crystal	space group	system	functional	remark	result	experiment
TiIr$_3$	Pm-3m	keeping the TiNi$_3$ lattice	HSE12s	-	density of states within about 0.2 eV of the Fermi level 0.365 states/eV per atom; mean Fermi velocity 7.696 10⁵ m/s	-
K$_2$FeGeTe$_4$	I-42m	-0.5% uniaxial deformation along [001]	SevenNet-l3i5+D3(BJ) (machine-learned potential)	-	volume 30.6 Å³/atom	-
AlB$_4$N$_5$	Imm2	+2% isotropic strain within the (001) plane	r²SCAN	-	energy relative to the unstrained cell 10.79 meV/atom; mean in-plane stress, positive in tension 12.96 GPa	-
SrLa2TiO6	R-3	-	evGW0@r2SCAN	-	theoretical smallest direct gap 5.864 eV	-
YInCO	P6$_3$mc	-	GGA-PBEsol	-	theoretical smallest direct gap 1.138 eV	-
TaHfInC	P-3m1	keeping the TaNbInC lattice	HSE	-	density of states within about 0.2 eV of the Fermi level 0.203 states/eV per atom	-
CaZn$_2$Al$_2$Se$_6$	P1	-	GGA-PBEsol	-	volume 25.6 Å³/atom	-
CdHg2Zn2S5	I-4m2	-	GGA-PBEsol	without LO-TO splitting	top optical phonon 302 cm-1	-
Si$_2$Te$_3$	R-3m	-	r2SCAN+rVV10	-	volume 26.1 Å³/atom	-
W$_2$V$_2$Si$_3$Ge	Pm	-	r²SCAN	-	energy of formation -0.08 eV/atom	-
Sr2AlO3H	I4mm	at 12 GPa	HSE06+BSE	-	binding energy of the lowest direct exciton 0.613 eV; energy of the lowest bright exciton 5.494 eV; refractive index at 589 nm with excitons 2.033	-
AlGaNP	P1	+1.5% uniaxial strain along [100]	r²SCAN	-	theoretical band gap 0.00 eV	-
VAu$_7$	Fm-3m	-	r²SCAN	-	density 17.09 g/cm³; mean distance to the nearest neighbour 2.906 Å; lattice constant a 8.220 Å; mean distance from the Au site to its 12 nearest neighbours 2.906 Å	-
PtCu2Al4	Cmmm	-	OFR2	-	volume 14.4 Å³/atom	-
Hf$_2$ZrGeO$_8$	C222	-	G0W0+BSE	-	binding energy of the lowest direct exciton 0.791 eV; energy of the lowest bright exciton 5.127 eV; refractive index at 589 nm with excitons 2.063	-
Sr$_4$PbS$_5$	I4/m	-	HISS	-	theoretical smallest direct gap 3.257 eV	-
ZnTe	F-43m	-0.5% biaxial strain in the (001) plane	r2SCAN+D3(BJ)+SOC	-	volume 27.9 Å³/atom	unstrained ZnTe (F-43m): volume 28.22 Å³/atom (diffraction)
alpha-Ti	P6$_3$/mmc	-0.5% uniaxial deformation along [11-20]	MEAM (force field)	-	lowest optical phonon at the zone centre (negative if imaginary) 169.6 cm⁻¹	-
RhAl3S6	R-3	+0.8% uniaxial strain along [0001]	MVS	-	theoretical smallest direct gap 1.309 eV	-
LuAlTa2O8	Imm2	-	HSE	-	mean electron mass 0.88 m_e	-
ScAuZnAl	F-43m	-	PBEsol+SOC	-	lowest optical phonon at the zone centre (negative if imaginary) 105.5 cm⁻¹	-
Pb$_2$MgN$_6$C$_6$O$_6$	R-3	-	HSE	-	density 4.984 g/cm³; mean distance to the nearest neighbour 1.475 Å; lattice constant a 6.840 Å; mean distance from the Pb site to its 9 nearest neighbours 2.785 Å	-
Cu$_2$ZnI$_2$Cl$_2$	Cmm2	-	PET-OMat-S+D3(BJ) (machine-learned potential)	-	volume 25.3 Å³/atom	-
HgCu$_4$	I4/m	-	r²SCAN	-	energy of formation 0.10 eV/atom	-
LiO	P-6m2	-	AM05	-	theoretical band gap 1.67 eV	LiO (P63/mmc): optical gap 3.0 eV (powder, 295 K, UV/Vis diffuse reflectance)
Ba$_2$SrCaAu	P4/mmm	-	PET-OMat-S (machine-learned potential)	-	bulk modulus 17 GPa	-
LiNbO3-type MgTiO$_3$	-	-1% uniaxial deformation along [11-20]	rigid-ion Morse (force field)	-	energy relative to the unstrained cell 0.899 meV/atom; uniaxial stress, positive in tension -2.784 GPa	-
AgNbO$_3$	R-3c	-	vdW-DF3-opt1	-	theoretical band gap 1.15 eV	AgNbO3 (phase not stated): band gap 2.86 eV
ordered Cd$_{0.2}$Zn$_{0.8}$S	R3m	-	Stillinger-Weber (force field)	-	shear modulus (Hill average) 29.25 GPa; Young's modulus (Hill average) 78.15 GPa; elastic constant C11 121.4 GPa; elastic constant C12 56.39 GPa; elastic constant C13 58.24 GPa; elastic constant C33 126.5 GPa	-
BaAlGaO4	Cc	-	AK13	-	mean electron mass 0.57 m_e	-
L10 AgPd	-	1/1 superlattice	AM05	-	resistivity times mean free path, ρλ (along c) 11.73 10⁻¹⁶ Ω m²	-
rock salt InAs	Fm-3m	-4.5% uniaxial deformation along [110]	HISS	-	lowest optical phonon at the zone centre (negative if imaginary) 93.65 cm⁻¹	-